Simulation summary

A neutral arsenic vacancy defect (Vac(As)) (site 5 of 5) in monoclinic In5GaAs5Sb (Cm) (36-atom supercell) was studied in BEEF-vdW, where its calculated widest gap near the Fermi level equals 0.259 eV and its calculated gap between filled and empty levels equals 0.000 eV.
Au substituting for Pb (site 2 of 2) in Pb2ZrTiO6 (R3m) (1 in 8) was studied in HSE06 (remark: doubtful), where its calculated widest gap near the Fermi level equals 1.807 eV.
monoclinic Cd3Zn4S7 (Cm) was studied in LDA, where its calculated widest gap near the Fermi level equals 1.265 eV and its calculated gap between filled and empty levels equals 1.265 eV.
Within HSE06+D3(BJ), a neutral antimony-on-indium antisite defect (Sb(In)) in orthorhombic InSb3S6 (Cmc21) (40-atom supercell) is found to have a calculated widest gap near the Fermi level of 1.587 eV and a calculated gap between filled and empty levels of 1.587 eV.
Within DD-PBE0, zircon lutetium orthovanadate is found to have a calculated widest gap near the Fermi level of 5.167 eV and a calculated gap between filled and empty levels of 5.167 eV. In the lab, it shows an optical gap of 3.76 eV (at an unstated temperature, by optical absorption, on a single crystal).
Within BEEF-vdW, cubic perovskite cesium cadmium fluoride (Pm-3m) is found to have a calculated widest gap near the Fermi level of 3.689 eV and a calculated gap between filled and empty levels of 3.689 eV.
A nitrogen dopant on an oxygen site (N(O)) (6-fold site) in monoclinic lanthana (C2/m) (doped at 1 in 18, biaxially strained by -1% in the (11-20) plane) was studied in vdW-DF-C09, where its calculated widest gap near the Fermi level equals 2.531 eV and its calculated gap between filled and empty levels equals 0.243 eV. Experiment gives undoped La2O3 (P-3m1) a band gap of 6.0 eV (approximate).
Within r2SCANh, trigonal MgPb3Sn2Se6 (P3m1) (remark: doubtful) is found to have a calculated widest gap near the Fermi level of 0.515 eV and a calculated gap between filled and empty levels of 0.515 eV.
Within r2SCAN+D3(BJ)-ATM, a neutral boron-on-aluminum antisite defect (B(Al)) in orthorhombic AlBNP (Pmc21) (64-atom supercell) (remark: doubtful: the cell isn't fully relaxed) is found to have a calculated widest gap near the Fermi level of 1.135 eV and a calculated gap between filled and empty levels of 1.135 eV.
Within HSE06+D3(BJ), CdI2-type SiS2 (P-3m1) is found to have a calculated widest gap near the Fermi level of 2.313 eV and a calculated gap between filled and empty levels of 2.313 eV.
Within r²SCAN, LaCoPoO6 (P312) is found to have a calculated widest gap near the Fermi level of 1.267 eV and a calculated gap between filled and empty levels of 1.267 eV.
An iodine dopant on a selenium site (I(Se)) (site 2 of 3) in monoclinic Cd2Zn4S3Se3 (Pm) (sublattice concentration 1/6) was studied in HSE06, where its calculated widest gap near the Fermi level equals 1.746 eV and its calculated gap between filled and empty levels equals 0.000 eV.
Within HSE06, Na2BaSiSe4 (I-42m) is found to have a calculated widest gap near the Fermi level of 3.173 eV and a calculated gap between filled and empty levels of 3.173 eV.
Neutral interstitial cadmium (Cd(i)) in hexagonal Cd3SSe2 (P63mc) (48-atom supercell) was studied in HSE06 (remark: doubtful), where its calculated widest gap near the Fermi level equals 0.756 eV.
Within HSE06, a two-dimensional crystal of Pt2SSe3 is found to have a calculated widest gap near the Fermi level of 1.990 eV and a calculated gap between filled and empty levels of 1.990 eV.
Within HSE06, an yttrium dopant on a strontium site (Y(Sr)) in tetragonal SrNbNO2 (P4mm) (sublattice concentration 1/8) is found to have a calculated widest gap near the Fermi level of 2.873 eV and a calculated gap between filled and empty levels of 0.000 eV. As measured, undoped SrNbNO2 (alloy, I4/mcm) has a band gap of 1.9 eV (optical absorption edge).
Within HSE06+D3(BJ), the neutral hydrogen interstitial (H(i)) in hexagonal WMoS4 (P-6m2) (24-atom supercell) is found to have a calculated widest gap near the Fermi level of 0.810 eV and a calculated gap between filled and empty levels of 0.000 eV. In experiments on undoped WMoS4 (alloy, P63/mmc), the band gap is 1.4 eV (photoluminescence at ambient conditions).
An oxygen dopant on a sulfur site (O(S)) (site 2 of 3) in triclinic Cu2ZnSnS3Se (P1) (sublattice concentration 1/12) was studied in HISS (remark: doubtful: the cell isn't fully relaxed), where its calculated widest gap near the Fermi level equals 1.946 eV and its calculated gap between filled and empty levels equals 1.946 eV.
Ba3InSe4Br (Fmmm) was studied in HSE06, where its calculated widest gap near the Fermi level equals 3.187 eV and its calculated gap between filled and empty levels equals 3.187 eV.
Within HSE06, Li substituting for Al in AlN (Fm-3m) (1 in 27) is found to have a calculated widest gap near the Fermi level of 6.060 eV and a calculated gap between filled and empty levels of 0.000 eV. When undoped AlN (phase not stated) is measured, the band gap is 6.2 eV (extrapolated to 0 K, Varshni fit).
Within rev-vdW-DF2, a silicon dopant on a phosphorus site (Si(P)) in monoclinic Al7PAs6 (Cm) (sublattice concentration 1/5) is found to have a calculated widest gap near the Fermi level of 1.425 eV and a calculated gap between filled and empty levels of 0.000 eV.
Within HSE06, a lithium dopant on a mercury site (Li(Hg)) (site 3 of 3) in triclinic Cd2Hg3Zn2Te7 (P1) (sublattice concentration 1/6) is found to have a calculated widest gap near the Fermi level of 1.095 eV and a calculated gap between filled and empty levels of 0.000 eV.
Within r2SCAN+rVV10, LaTa3O9 (Pnma) is found to have a calculated widest gap near the Fermi level of 3.308 eV and a calculated gap between filled and empty levels of 3.308 eV. In experiments on LaTa3O9 (perovskite), the band gap is 3.87 eV.
A copper dopant on a zinc site (Cu(Zn)) (site 5 of 5) in monoclinic MgZn7SSe7 (Cm) (doped with 7.14% copper) was studied in B1WC, where its calculated widest gap near the Fermi level equals 1.689 eV, its calculated gap between filled and empty levels equals 0.000 eV, its net spin moment of the cell equals 0.995 μB and its largest spin moment on one atom equals 0.223 μB.
An antimony dopant on a phosphorus site (Sb(P)) in tetragonal Ba4P2S (I41/amd) (sublattice concentration 1/8) was studied in HSE06, where its calculated widest gap near the Fermi level equals 1.542 eV and its calculated gap between filled and empty levels equals 1.542 eV.
Within HISS, monoclinic CsAuTe2Se (C2/c) is found to have a calculated widest gap near the Fermi level of 1.711 eV and a calculated gap between filled and empty levels of 1.711 eV.
A neutral O vacancy (site 1 of 3) in Na4FeO3 (Cc) (32-atom cell) was studied in DD-RSH-CAM, where its calculated widest gap near the Fermi level equals 0.939 eV, its calculated gap between filled and empty levels equals 0.939 eV, its net spin moment of the cell equals 16 μB and its largest spin moment on one atom equals 3.723 μB.
A silver dopant on a zinc site (Ag(Zn)) in stannite CZGS (sublattice concentration 1/5) was studied in PBEsol, where its calculated widest gap near the Fermi level equals 0.469 eV and its calculated gap between filled and empty levels equals 0.000 eV. Measurements on undoped Cu2ZnGeS4 (stannite, I-42m) find a band gap of 2.25 eV (300 K, direct).
Within HSE06, a neutral gallium vacancy defect (Vac(Ga)) in monoclinic In2Ga2PAs3 (C2) (32-atom supercell) is found to have a calculated widest gap near the Fermi level of 0.825 eV and a calculated gap between filled and empty levels of 0.000 eV.
Within r²SCAN, Co substituting for Ga in CaGaAlS4 (C2/c) (1 in 6) is found to have a calculated widest gap near the Fermi level of 0.575 eV and a calculated gap between filled and empty levels of 0.575 eV.
Within DD-RSH-CAM, monoclinic Mg3Cd2HgS6 (Cm) is found to have a calculated widest gap near the Fermi level of 3.192 eV and a calculated gap between filled and empty levels of 3.192 eV.
Within r2SCANh, tetragonal Sr2Cu2SSeF2 (P4mm) is found to have a calculated widest gap near the Fermi level of 2.636 eV and a calculated gap between filled and empty levels of 2.636 eV.